We ran PBEsol on Zr3Ge (space group Cmcm) and found that its V/N is 21 Å3/atom.

We ran G0W0 with spin-orbit coupling on AgBaLiSe2 (space group P3m1, no. 156) and found that its calculated bandgap is 2.4 eV.

We ran a calculation of effective masses (r2SCAN on HSE06's structure, without spin-orbit coupling) on Ga5SbP4 (space group Cm) and found that its lowest hole effective mass in any crystal direction is 0.11 m_0, its hole effective mass in the heaviest direction is 17.94 m_0, its vertical energy spacing from the valence band edge to the next band below is 0.44 eV, its closest approach in energy of the next band to the lowest conduction band in the vicinity of the CBM is 0.16 eV, its minimum VB1–VB2 splitting over states near the VBM is 0.36 eV and its larger of the average electron and hole effective masses in r2SCAN is 0.30 m_0.

In the lab, MgTiO3 (R-3) shows a volume of 10.25 Å³/atom (diffraction). When orthorhombic perovskite MgTiO3 (space group Pnma) is calculated with r2SCAN+U, the V/N is 10 Å3/atom.

When NbZrSi (space group Pnma, no. 62) is calculated with r2SCAN, the net magnetization is 0.0 μB/atom.

When Li2HfN2 (space group P-3m1) is calculated with r2SCAN, the hole effective mass in the heaviest direction is 3.24 m_0, the vertical energy spacing from the valence band edge to the next band below is 0.00 eV, the closest approach in energy of the next band to the lowest conduction band in the vicinity of the CBM is 2.62 eV, the minimum VB1–VB2 splitting over states near the VBM is 0.00 eV, the energy separation between the CBM and the opposite-spin conduction band edge is 0.00 eV and the splitting between the spin-up and spin-down valence band maxima is 0.00 eV.

We ran r2SCAN, for one domain at 0 K on NaSeO2F (space group Cc) and found that its magnitude of d_33 along [001] is 18.9 pC/N.

We ran an independent-particle absorption spectrum (r2SCAN, shifted to HSE06's gap) on antifluorite Rb2Te (space group Fm-3m, no. 225) and found that its 589 nm birefringence is 0.000, its n at 589 nm is 1.98 and its calculated optical absorption edge minus bandgap is 0.20 eV.

When NaCrO2 (space group I41/amd) is calculated with r2SCAN+U+rVV10, the largest atomic magnetic moment is 2.42 Bohr magnetons, the magnetization is 0.00 T and the energy by which FM order is favored over the best competing order is -7 meV per magnetic atom.

Experimentally, ZnCu2SiSe4 (wurtz-stannite, Pmn21) has a band gap of 2.2 eV (300 K, indirect). When kesterite-type ZnCu2SiSe4 is calculated with r2SCAN, the calculated bandgap is 1.1 eV.

We ran a fit to the RPA's screening (on r2SCAN's bands) on ScSI (space group Pmmn) and found that its inverse range of the dielectric screening is 1.21 Å⁻¹.

We ran PBE on Ru2Y5 (space group C2/c, no. 15) and found that its current spin polarization P (majority minus minority) is 0.0 %.

When PmInTe2 (space group R-3m) is calculated with r2SCAN (remark: 4f moments left out), the net magnetization is 0.0 μB/atom.

We ran r2SCAN+D4 on ordered Hf0.5Zr0.5SeS2 (space group Pm, no. 6) and found that its CBM effective mass is 0.29 m_0.

Experiment gives InHg (R-3m) a volume of 24.12 Å³/atom (diffraction). When InHg (space group R-3m, no. 166) is calculated with r2SCAN+rVV10, the V/N is 25 Å3/atom.

We ran r2SCAN+rVV10 with independent particles and HSE06's gap, at long wavelengths on 3R-GaCuO2 and found that its Δn(ω→0) in the IPA is 0.231 and its zero-frequency IPA refractive index n(0) is 2.14.

When SrCd2Sb2 (space group P-3m1) is calculated with r2SCAN, the CBM effective mass is 0.14 m_0.

We ran r2SCAN on GeSi2Se6 (space group P1, no. 1) and found that its calculated E_g (direct) is 2.35 eV.

When TaTlF6 (space group R-3, no. 148) is calculated with HSE06, the V/N is 18 Å3/atom.

We ran r2SCAN on TcTiH3 (space group P4/nmm, no. 129) and found that its ΔH_f is -0.3 eV atom⁻¹.

We ran r2SCAN on ThNaS2 (space group R-3m, no. 166) and found that its V/N is 24 Å3/atom.

When FeLiP (space group P4/nmm, no. 129) is calculated with r2SCAN+rVV10, the ΔH_f is -0.6 eV atom⁻¹.

We ran PBEsol on Be7SiN6 (space group Pmn21, no. 31) and found that its ΔH_f is -1.2 eV atom⁻¹.

When ordered NbO2I0.5Br0.5 (space group Pm, no. 6) is calculated with rev-vdW-DF2, the density is 5.14 g/cm3.

When Au4Sc (space group I4/m, no. 87) is calculated with r2SCAN, the V/N is 18 Å3/atom.

When SnPbI4 (space group Pmm2, no. 25) is calculated with a calculation of effective masses (r2SCAN on HSE06+D3's structure, without spin-orbit coupling), the splitting between the spin-up and spin-down valence band maxima is 0.00 eV.

We ran r2SCAN on Sn2CdF6 (space group P1, no. 1) and found that its net magnetization is 0.0 μB/atom.

When CsPt4Si4 (space group I4/m) is calculated with r2SCAN+rVV10, the calculated bandgap is 0.0 eV.

We ran r2SCAN on Be3Pd2Ni (space group P4/mmm, no. 123) and found that its ρ_ph(300 K) along the best-conducting direction (r2SCAN) is 7.15 uOhm cm, its resistivity anisotropy ρ_max/ρ_min (r2SCAN) is 1.47, its electrical resistivity due to phonon scattering at 77 K, calculated with Ziman's formula and the r2SCAN functional is 0.94 uOhm cm, its phonon-limited temperature coefficient of resistivity α (r2SCAN, 300 K) is 0.41 % per K, its Drude relaxation time at 300 K (r2SCAN) is 17.1 fs and its r2SCAN plasma frequency is 5.98 eV.

When scheelite SrWO4 (space group I41/a) is calculated with DD-r2SCANH with spin-orbit coupling, the calculated bandgap is 7.5 eV.

When MoZr2Y2H6 (space group I4/mmm, no. 139) is calculated with PBEsol, the net magnetization is 0.0 μB/atom.

When ordered ZrNI0.5Cl0.5 (space group C2/m, no. 12) is calculated with r2SCAN+rVV10, the CBM effective mass is 0.79 m_0.